DFT results

Calculations on the (11-20) face of rhombohedral YLaPS (R3m) (10.1 Å thin film) with DFT (PBEsol) yield a surface energy of 1.32 J/m^2.
Calculations on tetragonal Al3Ru2Mg (P4/mmm) with SevenNet-l3i5 (machine-learned potential) yield a volume per atom of 15.3 A^3/atom.
With DFT (PBEsol), we obtain for the (11-20) surface of Si3CGe2 (P3m1) (5.5 Å film) an electron work function of 4.84 eV.
With DFT (PBEsol), we obtain for the (110) face of tetragonal Pt8Mo (I4/mmm) (11.8 Å thin film) a surface energy of 2.00 J/m^2.
Calculations on neutral v_Cs (5-fold site) in triclinic MnCs3O3 (P1) (supercell size: 28 atoms) with DFT (PBEsol) yield a net spin magnetic moment per cell of 1 μB and a maximum spin magnetic moment on a single atom of 2.923 μB.
Calculations on the (100) surface of Ga2Al3As3Sb2 (Imm2) (8.3 Å film) with DFT-LDA (remark: doubtful: it includes the strain energy of another functional's geometry) yield a surface energy of 0.76 J/m^2.
Calculations on tetragonal TaCs3O4 (I-42m) with MACE-MPA-0 (machine-learned potential) (remark: without LO-TO splitting) yield a highest Γ-point phonon frequency of 776 cm-1.
Calculations on tetragonal YLaN2 (P4/mmm) with PET-OMat-S (machine-learned potential) yield an alloy formation enthalpy from the Fm-3m parent compounds LaN and YN of 81.21 meV/atom.
Calculations on Pb_As in tetragonal ScBaAs (P4/nmm) (on 1 of 8 sublattice sites) with optB86b-vdW (remark: doubtful: it includes the strain energy of another functional's geometry) yield a substitutional energy of 2.01 eV.
With r2SCAN meta-GGA, we obtain for neutral v_S in tetragonal AgYS2 (P-421m) (supercell size: 32 atoms) a mean outward relaxation of the nearest neighbours around the defect of -0.407 Å and a maximum host-atom displacement of 1.272 Å.
Calculations on a neutral Au-on-Bi antisite in InAu2Bi (Pmmn) (32-atom cell) with HSE06 hybrid DFT yield a density of states within about 0.4 eV of the Fermi energy of 0.339 states/eV per atom.
Calculations on In_Sn in hexagonal BiSn2Cu3 (P63/mmc) (on 1 of 12 sublattice sites) with DFT-LDA (remark: doubtful: it includes the strain energy of another functional's geometry) yield a substitutional energy of -0.07 eV.
With PET-OMAD-S (machine-learned potential), we obtain for a neutral Ga vacancy (site 2 of 5) in Ga5N3P2 (R3m) (30-atom cell, from the pure elements) an energy of formation of 5.13 eV.
Calculations on a neutral Si-on-Rh antisite in NbRhSi (Pnma) (24-atom cell) with HSE06 hybrid DFT yield a density of states within about 0.4 eV of the Fermi energy of 0.325 states/eV per atom.
In experiments on bulk CuAlTe2 (I-42d), the band gap is 2.06 eV. With TASK, we obtain for a 2D form of monoclinic copper aluminum telluride (Pm) (thickness 1 layer) a calculated minimum direct band gap of 2.261 eV.
Calculations on tetragonal PdCo4Se8 (I-4m2) with optB86b-vdW yield a density of states within about 0.4 eV of the Fermi energy of 0.580 states/eV per atom.
With HISS, we obtain for the (010) face of monoclinic BaSbAs (P21/m) (4.3 Å thin film) (remark: doubtful: it includes the strain energy of another functional's geometry) a surface energy of 0.50 J/m^2.
Calculations on neutral Co_Hf (next to 12 Co, 3 Cu and 1 Hf) in rhombohedral CuCo8Hf3 (R3m) (36-site supercell, all Δμ = 0 relative to the elemental phases) with r2SCAN meta-GGA (remark: doubtful) yield an energy of formation of 1.96 eV.
Calculations on neutral v_O in rhombohedral BiCaBa2O6 (R-3) (supercell size: 30 atoms) with v2-sregTM yield a density of states within about 0.4 eV of the Fermi energy of 0.619 states/eV per atom.
Calculations on the (100) face of tetragonal ScSrAs (I4/mmm) (8.7 Å thin film) with DFT (PBEsol) yield a density of states within about 0.2 eV of the Fermi energy of 1.083 states/eV per atom.
Calculations on a film with its surfaces parallel to the (110) planes of InZnHf2 (~8 Å thick) with HSE06 hybrid DFT yield an electron work function of 3.95 eV.
With r2SCAN meta-GGA, we obtain for neutral Sc_Pd (site 4 of 5) in tetragonal Pd12Sc3Sb (P4/mmm) (32-site supercell, all Δμ = 0 relative to the elemental phases) an energy of formation of -0.08 eV.
With HSE06 hybrid DFT, we obtain for the (111) face of cubic PdRb2F6 (Fm-3m) (4.9 Å thin film) a nearest-neighbor distance averaged over all atoms of 2.139 Å, a geometric slab thickness excluding atomic radii of 2.260 Å and a minimum interatomic distance of 1.905 Å.
Calculations on hexagonal AlRbPH (P63mc) with WC (remark: doubtful: it includes the strain energy of another functional's geometry) yield an E_form of -0.55 eV per atom.